We ran PBEsol on Ag3LaSi2 [P6/mmm] and found that its volume is 19 Å³ per atom. When ordered GeS0.5Se0.25Te0.25 [Pm] is calculated with rev-vdW-DF2, the volume is 24 Å³ per atom. When B2NP [P3m1] (+3% uniaxial deformation along [0001]) is calculated with GFN1-xTB (tight binding), the volume is 9 Å³ per atom. We ran SevenNet-0 (machine-learned potential) on fluorite-type SrCl2 [Fm-3m] and found that its formation energy is -2.6 eV per atom. Experiment gives it a formation enthalpy of -828.4 kJ/mol (298 K). When scandium orthoaluminate [R3] (ordered R3 structure with 50% unlike-atom pairs) is calculated with PBE+D2 (remark: doubtful), the hole mass (harmonic mean over directions) is 1.478 m_e. We ran LDA on WTaCAl [R3m] and found that its density of states within about 0.2 eV of the Fermi level is 0.751 states/eV per atom and its mean Fermi velocity is 3.790 10⁵ m/s. When ordered Sn0.75Si0.25C [P-43m] ((001) plane strained biaxially by +1.6%) is calculated with HSE06@PBE, the theoretical band gap is 2.1 eV. We ran PET-OMAD-S+D3(BJ) (machine-learned potential) on ordered Ba2Zr0.5Ti0.5SnO6 [I4/mmm] and found that its volume is 14 Å³ per atom. When ordered In0.25Ga0.375Al0.375N [Pm] is calculated with MACE-MPA-0 (machine-learned potential), the shear modulus (Hill average) is 86.88 GPa and the Young's modulus (Hill average) is 220.2 GPa. We ran PBEsol on ordered NiGe0.375Si0.625 [Pm] (-2.25% biaxial strain in (001), no Poisson relaxation) and found that its density of states within about 0.4 eV of the Fermi level is 0.276 states/eV per atom, its energy relative to the unstrained cell is 17.44 meV/atom and its mean in-plane stress, positive in tension is -10.63 GPa. We ran optB88-vdW on MoTiS2Se2 [P3m1] (lattice fixed to that of WMoS2Se2) and found that its density of states within about 0.4 eV of the Fermi level is 0.298 states/eV per atom. We ran PBE on In3AlP4 [Cm] (-2.4% uniaxial strain along [001], other dimensions held) and found that its theoretical smallest direct gap is 1.044 eV. In the lab, In3AlP4 (alloy, P63mc) shows a band gap of 2.05 eV (nanostructure, 300 K, cathodoluminescence). We ran revPBE on ordered Mg0.5Zn0.5F2 [Cmmm] ((001) plane strained biaxially by -0.75%) and found that its energy relative to the unstrained cell is 0.607 meV/atom and its mean in-plane stress, positive in tension is -1.094 GPa. When L12 Ni3Ti [Pm-3m] is calculated with PET-OMat-S (machine-learned potential), the bulk modulus is 194 GPa. When BiMg [P-6m2] ((0001) plane strained biaxially by +1%) is calculated with PBE, the density of states within about 0.2 eV of the Fermi level is 0.526 states/eV per atom and the mean Fermi velocity is 9.982 10⁵ m/s. We ran r2SCAN on ordered Ga0.25Al0.75N [P-4m2] ((110) plane strained biaxially by -2.4%) and found that its volume is 10 Å³ per atom.